Simulation summary

Arsenic-site tin (SnAs) in ordered In0.5Al0.5P0.75As0.25 [Cm] (1 out of 4) was studied in HSE (remark: doubtful: the moment doesn't fit the electron count, so bands are partly filled on this k-mesh), where its theoretical widest DOS gap near the Fermi level E_F equals 0.628 eV, its theoretical gap between the highest occupied and lowest unoccupied levels equals 0.000 eV, its M_tot per cell equals 0.500 μB and its largest on-site spin moment equals 0.083 μB.
Within HSE12s, Zr5In(100) [Cmmm] (thickness t = 6.6 Å) is found to have a theoretical electronic band gap of 0.00 eV.
Tl2TaCl6 [P-3m1] was studied in DFT-LDA, where its formation energy per atom equals -1.32 eV atom⁻¹.
A (110) film of Ca5PdAu4 (about 8 Å thick, with Li for the outermost Au) was studied in r²SCAN, where its density of electronic states g(E) within roughly 0.2 eV on either side of the Fermi level equals 0.744 states/eV per atom.
A sheet of TaSn2S4Se2 [Cm] (2 layers) was studied in HSE06+D3(BJ) (remark: doubtful: the cells may differ in a second way, such as a distortion that only some of them made, so their differences needn't come from the stated change), where its density of electronic states g(E) within roughly 0.2 eV on either side of the Fermi level equals 0.146 states/eV per atom.
Cobalt-site magnesium (MgCo) in CoNiSi [Pnma] (1 out of 8) was studied in r²SCAN, where its a equals 5.008 Å, its unit-cell edge length b equals 3.682 Å, its c-axis lattice parameter equals 7.013 Å, its mean dopant–neighbour distance over the 13 closest atoms equals 2.584 Å and its relative change in volume per atom equals 2.933 %.
Within GGA-PBEsol, ordered K0.5Na0.5GeAs(11-20) [P3m1] (thickness t = 3.8 Å) is found to have a CBM depth below vacuum of 2.39 eV.
ZnSiO3(100) [Pnma] (thickness t = 9.8 Å) was studied in HISS, where its theoretical minimum direct energy gap equals 5.311 eV.
Iridium-site platinum (PtIr) (site 2 of 2) in Mg3IrO6 [R-3] (1 out of 4) was studied in vdW-DF-C09 (remark: not the ground state), where its M_tot per cell equals 4.922 μB and its largest on-site spin moment equals 1.076 μB.
Rubidium-site cesium (CsRb) in RbMo3S3 [P63/m] (1 out of 4) was studied in r²SCAN, where its a equals 9.190 Å, its c-axis lattice parameter equals 4.426 Å, its mean dopant–neighbour distance over the 12 closest atoms equals 3.673 Å and its relative change in volume per atom equals 2.062 %.
Cu2ZnI4 [P-42m] was studied in r²SCAN, where its a equals 6.060 Å and its c-axis lattice parameter equals 5.940 Å.
Within PBEsol+SOC, awaruite (Ni3Fe) is found to have a density of electronic states g(E) within roughly 0.4 eV on either side of the Fermi level of 0.892 states/eV per atom, a largest on-site spin moment of 2.833 μB and a maximum absolute m_orb over all atomic sites of 0.055 μB. In experiments on Ni3Fe (Pm-3m), the ordered moment is 2.75 μB (for Fe, neutron diffraction).